DFT results

| Compound | Space group | System | Method | Result | measured |
|---|---|---|---|---|---|
| K2MnTe2 | Ibam | - | PBE | a 7.482 Å; b-axis lattice constant 14.28 Å; c-axis length 6.995 Å | a = 7.478, b = 14.105, c = 6.873 Å (diffraction, on the paper's own axes) |
| Al2InN3 | P3m1 | Sn on the In site, 25% Sn substitution | PBE | a 3.253 Å; c-axis length 8.124 Å; mean distance between the dopant and its 4 nearest neighbours 2.100 Å; ΔV_atom/V_atom 0.431 % | - |
| CSn | P6_3mc | Fe on the Sn site (site 2 of 2), 1/16 substitution | PBEsol | a 3.535 Å; c-axis length 11.52 Å; mean distance between the dopant and its 4 nearest neighbours 1.938 Å; ΔV_atom/V_atom -2.084 % | - |
| CaO8SrW2 | I-4 | vanadium on the W site (site 1 of 2), 1/4 substitution | PBE | a 5.383 Å; c-axis length 11.85 Å; mean distance between the dopant and its 4 nearest neighbours 1.735 Å; ΔV_atom/V_atom -0.855 % | - |